Computed values

Task: estimate the revPBE result for ScInN2 [R-3m, #166].
Answer: calculated smallest direct gap 2.335 eV

Q: What does WC give for C15 HfZn2?
A: The volume is 16 Å³ per atom.
Experimentally, it has a volume of 16.34 Å³/atom (diffraction).

Q: What does GGA-PBEsol give for HfNbTi2O8 [Cmm2, #35]?
A: The volume is 11 Å³ per atom.

Q: What does LDA give for SrCaTi2O6 [I-42m] (-0.8% biaxial strain in the (001) plane) (remark: doubtful)?
A: The mean electron mass is 0.81 electron masses.